First-principles data

Within MACE-MPA-0 (machine-learned potential), rhombohedral PbB2HfO6 (space group R-3) is found to have an elastic constant C44 of 34.55 GPa, a Poisson's ratio (Hill average) of 0.308, a longitudinal speed of sound in a polycrystal of 5.011 km/s, a transverse speed of sound in a polycrystal of 2.642 km/s and an elastic Debye temperature of 377.6 K.
Within SevenNet-l3i5 (machine-learned potential), tetragonal TiZr4YGe4 (space group P4/m) is found to have an elastic constant C44 of 50.65 GPa, a Poisson's ratio (Hill average) of 0.330, a longitudinal speed of sound in a polycrystal of 5.251 km/s, a transverse speed of sound in a polycrystal of 2.647 km/s and an elastic Debye temperature of 325.5 K.
Within PET-OMat-S (machine-learned potential), hexagonal In3YC3 (space group P63/mmc) is found to have an elastic constant C44 of 62.66 GPa, a Poisson's ratio (Hill average) of 0.234, a longitudinal speed of sound in a polycrystal of 5.426 km/s, a transverse speed of sound in a polycrystal of 3.199 km/s and an elastic Debye temperature of 413.4 K.
Within r²SCAN, cubic CrBaSe3 (space group Pm-3m) (remark: not the ground state) is found to have an elastic constant C44 of 15.79 GPa, a largest spin moment on one atom of 3.005 μB, a Poisson's ratio (Hill average) of 0.345, a longitudinal speed of sound in a polycrystal of 3.904 km/s, a transverse speed of sound in a polycrystal of 1.900 km/s and an elastic Debye temperature of 216.7 K.
Nb2AlC (space group P63/mmc) (on the lattice of Zr2AlC) was studied in SevenNet-0 (machine-learned potential), where its elastic constant C44 equals 19.37 GPa, its Poisson's ratio (Hill average) equals 0.311, its longitudinal speed of sound in a polycrystal equals 4.603 km/s, its transverse speed of sound in a polycrystal equals 2.410 km/s and its elastic Debye temperature equals 308.6 K. When Nb2AlC (P63/mmc) is measured, the transverse speed of sound is 4.31 km/s (by ultrasonic pulse echo, on a polycrystal). When unstrained Nb2AlC (P63/mmc) is measured, the Poisson's ratio is 0.21, the longitudinal speed of sound is 7.125 km/s (polycrystal, ultrasonic speeds of sound) and the Debye temperature is 540 K (polycrystal, calorimetric, low-temperature heat capacity).
trigonal ZnSr2O3 (space group P-3m1) (using the Ca2ZnO3 cell parameters) was studied in SevenNet-l3i5 (machine-learned potential), where its elastic constant C44 equals 79.17 GPa, its Poisson's ratio (Hill average) equals 0.403, its longitudinal speed of sound in a polycrystal equals 5.791 km/s, its transverse speed of sound in a polycrystal equals 2.332 km/s and its elastic Debye temperature equals 337.1 K.
rhombohedral carbon ditelluride (space group R-3m) was studied in SevenNet-0+D3(BJ) (machine-learned potential) (remark: doubtful: it relaxed to a cell whose proportions differ from the given one's by over 8%), where its elastic constant C44 equals 1.96 GPa and its Poisson's ratio (Hill average) equals 0.344.
Within EAM (force field), hexagonal NiPd5 (space group P-62m) is found to have an elastic constant C44 of 37.48 GPa, a Poisson's ratio (Hill average) of 0.377, a longitudinal speed of sound in a polycrystal of 4.719 km/s, a transverse speed of sound in a polycrystal of 2.094 km/s and an elastic Debye temperature of 289.6 K.